Calculated properties

- rhombohedral lead scandium tantalate: a Pourbaix diagram (r2SCAN+rVV10, with tabulated energies of ions and oxides) max. atomic fraction in aqueous or gaseous species (O and H not counted, pH = 5 to 9, E = 0.6 to 1 V) 50 %, Pilling–Bedworth-type ratio (O-containing solid product volume over parent volume) at the point of lowest stability in the pH 5 to 9, 0.6 to 1 V window 0.5, maximum Pourbaix decomposition energy over pH 5 to 9 and 0.6 to 1 V 0.08 eV/atom, log10 of maximum solubility in mol/kg over pH 5 to 9 and 0.6 to 1 V 0.00
- Sr2ZnF6 (I4/mmm): a Pourbaix diagram (r2SCAN, with tabulated energies of ions and oxides) max. atomic fraction in aqueous or gaseous species (O and H not counted, pH = 5 to 9, E = 0.6 to 1 V) 100 %, Pilling–Bedworth-type ratio (O-containing solid product volume over parent volume) at the point of lowest stability in the pH 5 to 9, 0.6 to 1 V window 0.2, maximum Pourbaix decomposition energy over pH 5 to 9 and 0.6 to 1 V 0.31 eV/atom, log10 of maximum solubility in mol/kg over pH 5 to 9 and 0.6 to 1 V 0.00